## orthorhombic Rb2AgTaS4 (space group Fddd, orthorhombic)
HSEsol results
volume: 29.4 Å³/atom
measured: volume 29.64 Å³/atom (diffraction)

## tetragonal Zr2P2SeS (space group P4mm, tetragonal)
DFT (r2SCAN) results
bulk elastic modulus: 46 GPa

## orthorhombic lanthanum rhodate
DFT (r2SCAN) results
shear modulus: 63 GPa
E-modulus: 171 GPa

## CsAuICl2 (space group I4/mmm)
r2SCAN+rVV10 results
net magnetization: 0.00 μB per atom

## trigonal LiScHfS3 (space group P3m1, trigonal)
DFT (r2SCAN) results
shear modulus: 49 GPa
E-modulus: 121 GPa

## cubic Mg4Pd7As6 (space group Im-3m, cubic)
DFT (r2SCAN) results
formation enthalpy: -0.55 eV atom⁻¹

## orthorhombic RbTbZnTe3 (space group Cmcm, orthorhombic)
DFT (r2SCAN) results
energy release (−ΔE) on reactive uptake of O2: 7.50 eV per molecule
first-step gravimetric O2 capacity: 2.3 %

## tetragonal CsK(OH)2·4H2O (space group P4mm, tetragonal)
r2SCAN+rVV10 results
net magnetization: 0.00 μB per atom

## cubic Sc3SnB (space group Pm-3m, cubic)
DFT-PBE results
density: 4.36 g/cm³
E_compound − E_competing phases: 5 meV per atom
cohesion energy: 4.97 eV atom⁻¹
Fermi-level density of states: 0.29 per eV per atom

## hexagonal ErHTe (space group P-6m2, hexagonal)
r2SCAN+rVV10 results
volume: 18.6 Å³/atom

## rhombohedral YAc3Te6 (space group R-3c, rhombohedral), compare: mixture
PBEsol against the same mixture results
PBEsol energy relative to the mixture of competing phases: 33 meV per atom

## tetragonal Zr2NiRh5B (space group I4mm, tetragonal)
DFT (r2SCAN) results
density: 10.13 g/cm³
E_compound − E_competing phases: -12 meV per atom
cohesion energy: 6.32 eV atom⁻¹
Fermi-level density of states: 0.59 per eV per atom